SevenNet-l3i5 (machine-learned potential) run on lead hafnium titanium oxide Pb₃HfTi₂O₉ (space group P4mm) finished: elastic constant C44 = 21.00 GPa
MACE-MPA-0 (machine-learned potential) run on ordered CdSe₀.₅Te₀.₅ (space group P3m1) finished: elastic constant C44 = 10.48 GPa, Poisson's ratio (Hill average) = 0.343, longitudinal speed of sound in a polycrystal = 3.144 km/s, transverse speed of sound in a polycrystal = 1.537 km/s, elastic Debye temperature = 159.4 K
PET-OMat-S (machine-learned potential) run on cadmium copper sulfide CdCuS₂ (space group P3m1) finished: elastic constant C44 = 10.77 GPa, Poisson's ratio (Hill average) = 0.393, longitudinal speed of sound in a polycrystal = 4.185 km/s, transverse speed of sound in a polycrystal = 1.760 km/s, elastic Debye temperature = 213.0 K
GFN1-xTB (tight binding) run on wurtzite InP (space group P63mc) finished: elastic constant C44 = 20.26 GPa, Poisson's ratio (Hill average) = 0.335, Vickers hardness (empirical estimate) = 3.783 GPa, longitudinal speed of sound in a polycrystal = 4.723 km/s, transverse speed of sound in a polycrystal = 2.351 km/s, elastic Debye temperature = 262.8 K; vs expt.: InP (F-43m): Poisson's ratio = 0.292 (isotropic average of measured elastic constants); InP (cubic, F-43m): Knoop hardness = 535 kgf/mm², or 5.25 GPa (298 K); InP (zincblende, F-43m): longitudinal speed of sound = 5.13 km/s (300 K), transverse speed of sound = 3.1 km/s (300 K), Debye temperature = 321 K (0 K)
GGA-PBE run on KGaSe2 (space group I-42d) finished: elastic constant C44 = 13.45 GPa
PET-OMat-S (machine-learned potential) run on chromium tungsten molybdenum carbide CrWMoC₂ (space group R3m) finished: elastic constant C44 = 53.61 GPa, Poisson's ratio (Hill average) = 0.370, longitudinal speed of sound in a polycrystal = 5.939 km/s, transverse speed of sound in a polycrystal = 2.698 km/s, elastic Debye temperature = 407.3 K
GFN1-xTB (tight binding) run on ordered CGe₂.₅Si₂.₅ (space group P3m1) finished: elastic constant C44 = 22.49 GPa, Poisson's ratio (Hill average) = 0.391, longitudinal speed of sound in a polycrystal = 5.611 km/s, transverse speed of sound in a polycrystal = 2.371 km/s, elastic Debye temperature = 297.4 K
CHGNet 0.3.0 (machine-learned potential) run on magnesium cadmium zinc oxide MgCdZn₄O₆ (space group R3) finished: elastic constant C44 = 26.20 GPa, Poisson's ratio (Hill average) = 0.386, longitudinal speed of sound in a polycrystal = 5.302 km/s, transverse speed of sound in a polycrystal = 2.289 km/s, elastic Debye temperature = 326.8 K
Stillinger-Weber (force field) run on Zn5SeTe4 (space group R3m) finished: elastic constant C44 = 22.63 GPa
SevenNet-0 (machine-learned potential) run on Ru₆Ir intermetallic (space group P3̄m1) finished: elastic constant C44 = 36.60 GPa, Poisson's ratio (Hill average) = 0.454, longitudinal speed of sound in a polycrystal = 4.965 km/s, transverse speed of sound in a polycrystal = 1.441 km/s, elastic Debye temperature = 202.6 K
PET-OMat-S (machine-learned potential) run on MnCoPt₃Pd₃ intermetallic (space group P4̄m2) finished: elastic constant C44 = 93.31 GPa, Poisson's ratio (Hill average) = 0.330, longitudinal speed of sound in a polycrystal = 4.276 km/s, transverse speed of sound in a polycrystal = 2.153 km/s, elastic Debye temperature = 292.7 K
PET-OMAD-S+D3(BJ) (machine-learned potential) run on Sn₃TiS₄Se₄ (space group P3̄m1) finished: elastic constant C44 = 15.92 GPa, Poisson's ratio (Hill average) = 0.259
PET-OMat-S (machine-learned potential) run on ruthenium cobalt palladium silicide RuCo₂PdSi₈ (space group R3m) finished: elastic constant C44 = 57.21 GPa
MACE-MPA-0 (machine-learned potential) run on Pb₂OS (space group R3̄m) finished: elastic constant C44 = 19.92 GPa, Poisson's ratio (Hill average) = 0.437, longitudinal speed of sound in a polycrystal = 3.092 km/s, transverse speed of sound in a polycrystal = 1.037 km/s, elastic Debye temperature = 124.9 K
MACE-MPA-0 (machine-learned potential) run on copper indium aluminum oxide Cu₂InAlO₅ (space group P6₃/mmc) finished: elastic constant C44 = 26.90 GPa, Poisson's ratio (Hill average) = 0.409, longitudinal speed of sound in a polycrystal = 5.788 km/s, transverse speed of sound in a polycrystal = 2.275 km/s, elastic Debye temperature = 338.9 K
PET-OMat-S (machine-learned potential) run on Mn₂NCl (space group P3m1) finished: elastic constant C44 = 22.05 GPa, Poisson's ratio (Hill average) = 0.361, longitudinal speed of sound in a polycrystal = 5.842 km/s, transverse speed of sound in a polycrystal = 2.726 km/s, elastic Debye temperature = 381.9 K
LDA run on ordered Cd₀.₅Hg₀.₅Te (space group P3m1) finished: elastic constant C44 = 11.86 GPa, Poisson's ratio (Hill average) = 0.358, longitudinal speed of sound in a polycrystal = 3.034 km/s, transverse speed of sound in a polycrystal = 1.429 km/s, elastic Debye temperature = 148.1 K
MACE-MPA-0 (machine-learned potential) run on indium nitride InN finished: elastic constant C44 = 49.40 GPa, Poisson's ratio (Hill average) = 0.300, Vickers hardness (empirical estimate) = 7.865 GPa, longitudinal speed of sound in a polycrystal = 5.247 km/s, transverse speed of sound in a polycrystal = 2.806 km/s, elastic Debye temperature = 369.0 K; vs expt.: Vickers hardness = 11.2 GPa, Debye temperature = 660 K (calorimetric, fit over narrow temperature range, heat capacity Debye fit); InN (P63mc): C44 = 55 GPa (film, grazing-incidence inelastic x-ray scattering)
rigid-ion Morse (force field) run on ilmenite-type MgSiO₃ finished: elastic constant C44 = 64.20 GPa, Poisson's ratio (Hill average) = 0.322, longitudinal speed of sound in a polycrystal = 9.002 km/s, transverse speed of sound in a polycrystal = 4.617 km/s, elastic Debye temperature = 733.3 K; vs expt.: C44 = 104 GPa (single crystal, Brillouin spectroscopy at room conditions), Poisson's ratio = 0.24 (akimotoite), longitudinal speed of sound = 10.1 km/s (ilmenite, 298 K, isotropic average from elastic moduli), transverse speed of sound = 5.89 km/s (ilmenite, 298 K, isotropic average from elastic moduli), Debye temperature = 943 K (ilmenite, 298 K, from elastic constants, from room-temperature elastic moduli)
PET-OMAD-S+D3(BJ) (machine-learned potential) run on ordered YGa₀.₅Al₁.₅N₃ (space group P3m1) finished: elastic constant C44 = 108.3 GPa, Poisson's ratio (Hill average) = 0.252, longitudinal speed of sound in a polycrystal = 8.200 km/s, transverse speed of sound in a polycrystal = 4.720 km/s, elastic Debye temperature = 719.5 K
GGA-PBEsol run on ordered In₀.₂Ga₀.₈As₀.₄Sb₀.₆ (space group I4̄m2) (remark: doubtful) finished: elastic constant C44 = 36.89 GPa, Poisson's ratio (Hill average) = 0.279, Vickers hardness (empirical estimate) = 4.285 GPa, longitudinal speed of sound in a polycrystal = 4.089 km/s, transverse speed of sound in a polycrystal = 2.265 km/s, elastic Debye temperature = 249.5 K
GGA-PBE run on MgHgO2 (space group P3m1) finished: elastic constant C44 = 16.07 GPa
PET-OMat-S (machine-learned potential) run on TiNbRu₄Al₂ intermetallic (space group P4/mmm) finished: elastic constant C44 = 95.42 GPa
MACE-MPA-0 (machine-learned potential) run on Hf₂Li intermetallic (space group I4/mmm) (remark: doubtful: it relaxed to a cell whose proportions differ from the given one's by over 8%) finished: elastic constant C44 = 29.32 GPa, Poisson's ratio (Hill average) = 0.199, longitudinal speed of sound in a polycrystal = 2.829 km/s, transverse speed of sound in a polycrystal = 1.735 km/s, elastic Debye temperature = 203.6 K